In experiments on undoped BaCu2SnS4 (P3221), the band gap is 1.88 eV (UV-vis diffuse reflectance). Calculations on Se substituting for S (site 1 of 2) in BaCu2SnS4 [P3121] (1 in 12) with r2SCAN meta-GGA yield a theoretical largest gap near EF of 0.730 eV and a theoretical HOMO-LUMO energy gap ΔEHL of 0.730 eV. With evGW0@r²SCAN, we obtain for As2Br2MoW [P3m1, No. 156] a theoretical largest gap near EF of 0.936 eV and a theoretical HOMO-LUMO energy gap ΔEHL of 0.936 eV. In the lab, Ba2ZrTiO6 (alloy, Pm-3m) shows a band gap of 3.3 eV (diffuse reflectance). Calculations on Ba2ZrTiO6 [Fm-3m] with r²SCAN+D3(BJ)-ATM yield a theoretical largest gap near EF of 2.827 eV and a theoretical HOMO-LUMO energy gap ΔEHL of 2.827 eV. With r²SCAN+rVV10, we obtain for Mg3Cd3Zn2O8 [C2/m] a theoretical largest gap near EF of 1.727 eV and a theoretical HOMO-LUMO energy gap ΔEHL of 1.727 eV. Calculations on Si-site P (P_Si) (site 3 of 5) in Ge3Si5 [P2/m, No. 10] (substitution level 1/20) with HSE06 hybrid DFT yield a theoretical largest gap near EF of 0.454 eV and a theoretical HOMO-LUMO energy gap ΔEHL of 0.000 eV. Calculations on Ti-site Hf (Hf_Ti) in BrI2Ti [Amm2, No. 38] (substitution level 1/8) with HLE16 yield a theoretical largest gap near EF of 0.469 eV and a theoretical HOMO-LUMO energy gap ΔEHL of 0.039 eV. Calculations on Ta-site Au (Au_Ta) in M'-type lutetium tantalate (substitution level 1/4) with WC yield a theoretical largest gap near EF of 1.911 eV and a theoretical HOMO-LUMO energy gap ΔEHL of 1.435 eV. With r2SCAN meta-GGA, we obtain for W substituting for Gd in GdTaO4 [P2/c] (1 in 4) a theoretical largest gap near EF of 3.057 eV and a theoretical HOMO-LUMO energy gap ΔEHL of 1.121 eV.